First-principles data

In the lab, MnO (P63mc) shows a volume of 13.26 Å³/atom (diffraction). According to DFT (PBEsol), wurtzite MnO (P63mc) (spins alternating (11-20) planes) has an atomic volume of 12.0 Å³ per atom.